DFT results

At the r2SCAN level, Fe3Ni4Zn [Pmmm] shows an atomic volume of 11.3 Å^3/atom.
According to r2SCAN+U+rVV10, CaAgMoCl6 [P-31c] has an atomic volume of 24.6 Å^3/atom.
At the r2SCAN level, MgCuAu2 [Fm-3m] shows an atomic volume of 15.8 Å^3/atom.
According to r2SCAN, ScPdPtCu [F-43m] has an atomic volume of 15.3 Å^3/atom.
According to r2SCAN+rVV10, C9H9Br3N2O3 [P-1] has an atomic volume of 11.7 Å^3/atom.
According to r2SCAN+rVV10, C9H15NO3 [P2_1] has an atomic volume of 8.2 Å^3/atom.
At the r2SCAN+U level, KBaUCl6 [P-31c] shows an atomic volume of 36.0 Å^3/atom.
At the r2SCAN+rVV10 level, Rb2RuCl5F [I4mm] shows an atomic volume of 25.5 Å^3/atom.
According to r2SCAN, Pd5Ag [Cmmm] has an atomic volume of 15.3 Å^3/atom.
At the r2SCAN+rVV10 level, Cs2MnSiS4 [Fddd] shows an atomic volume of 30.0 Å^3/atom.
At the r2SCAN+rVV10 level, GaV2Te4 [C2/m] shows an atomic volume of 25.7 Å^3/atom.
At the r2SCAN level, UVN2 [Pnma] shows an atomic volume of 11.6 Å^3/atom. Experiment gives it a volume of 11.57 Å³/atom (diffraction).
According to r2SCAN, Ca8N [Fm-3m] has an atomic volume of 35.7 Å^3/atom.
According to r2SCAN+U, Sr3LaNi2O8 [Amm2] has an atomic volume of 12.8 Å^3/atom.
At the r2SCAN level, NiPd3Zn4 [I4/mmm] shows an atomic volume of 13.4 Å^3/atom.
According to r2SCAN, Ca4Ti3SnSi4O20 [P-1] has an atomic volume of 11.7 Å^3/atom.